Simulation summary

We ran DFT (r2SCAN) on Nb3P6TeO24 in R3 and found that its volume is 14.5 Å^3/atom.

We ran DFT (r2SCAN) on rhodium platinum germanide (RhPt2Ge4) in R-3m and found that its volume is 17.2 Å^3/atom.

When ordered Sr3Mg0.5Zn0.5 in I4/mmm is calculated with DFT (r2SCAN), the volume is 44.4 Å^3/atom.

When the La-Pd-Zn compound La3Pd4Zn2 in C2/m is calculated with DFT (r2SCAN), the volume is 22.1 Å^3/atom.

When the Fe-Ag-Ga compound FeAgGa in P4/nmm is calculated with DFT (r2SCAN), the volume is 14.5 Å^3/atom.

We ran DFT (r2SCAN) on Sr2ZnRhO5 in Cmc21 and found that its volume is 13.0 Å^3/atom.

We ran DFT (r2SCAN) on the Mg-Pd-Au compound Mg3Pd2Au3 in Pmmm and found that its volume is 16.4 Å^3/atom.

When thallium mercury manganese chloride (TlHgMnCl5) in C2/c is calculated with r²SCAN+U+rVV10, the volume is 27.9 Å^3/atom.

We ran DFT (r2SCAN) on LiScGa2Cl6 in P21/c and found that its volume is 23.8 Å^3/atom.

When the Sc-Pd-Zn compound ScPd2Zn2 in R-3m is calculated with DFT (r2SCAN), the volume is 15.5 Å^3/atom.

We ran r²SCAN+U on magnesium niobium vanadium oxide (MgNb4VO12) in P1 and found that its volume is 12.2 Å^3/atom.

When strontium platinum oxide (SrPt3O4) in Pm-3n is calculated with DFT (r2SCAN), the volume is 12.7 Å^3/atom.

When AgW2O2Br6 in Cm is calculated with r²SCAN+U+rVV10, the volume is 24.3 Å^3/atom.

When C7H12ClCuN5O6 in P-1 is calculated with r²SCAN+rVV10, the volume is 9.4 Å^3/atom.

We ran DFT (r2SCAN) on Sc5RhAl4 in P4/mmm and found that its volume is 18.7 Å^3/atom.

When calcium iron carbide (CaFe2C2) in Fddd is calculated with DFT (r2SCAN), the volume is 11.0 Å^3/atom.

When Cs3Np2OCl10 in I4/mmm is calculated with r²SCAN+rVV10, the volume is 33.1 Å^3/atom.

When potassium barium scandium chloride (KBaScCl6) in P-31c is calculated with r²SCAN+rVV10, the volume is 30.9 Å^3/atom.

We ran r²SCAN+rVV10 on AgPH2Se2 in C2/m and found that its volume is 18.6 Å^3/atom.

We ran DFT (r2SCAN) on CaYbGe2N4 in I-4 and found that its volume is 13.2 Å^3/atom.

We ran DFT (r2SCAN) on cesium titanium tungsten oxide (Cs2TiW3O12) in R-3m and found that its volume is 15.1 Å^3/atom.

When Ca8N4S in F-43m is calculated with DFT (r2SCAN), the volume is 22.4 Å^3/atom.

We ran DFT (r2SCAN) on the Sr-Au-Sn compound SrAu2Sn2 in C2/m and found that its volume is 25.5 Å^3/atom.

We ran DFT (r2SCAN) on the La-V-Ir compound LaV2Ir2 in I4/mmm and found that its volume is 18.9 Å^3/atom.

When the Mo-Ni-Rh compound MoNi4Rh in C2/m is calculated with DFT (r2SCAN), the volume is 11.8 Å^3/atom.

When the Sc-Al compound Sc5Al in P4/mmm is calculated with DFT (r2SCAN), the volume is 23.3 Å^3/atom.

We ran DFT (r2SCAN) on potassium tin oxide (K4SnO3) in Pbca and found that its volume is 21.4 Å^3/atom.

When Au8In2Bi in P-1 is calculated with DFT (r2SCAN), the volume is 20.5 Å^3/atom.

Experiment gives PrPdCd (P-62m) a volume of 22.76 Å³/atom (diffraction). When PrPdCd in P-62m is calculated with DFT (r2SCAN), the volume is 23.3 Å^3/atom.

When TiGeTe4 in Cmc21 is calculated with r²SCAN+rVV10, the volume is 28.3 Å^3/atom.

When the Y-Ni-Pt-Ga compound Y2NiPtGa4 in Amm2 is calculated with DFT (r2SCAN), the volume is 17.8 Å^3/atom.

When NiGeF4 in Pmn21 is calculated with r²SCAN+U, the volume is 15.2 Å^3/atom.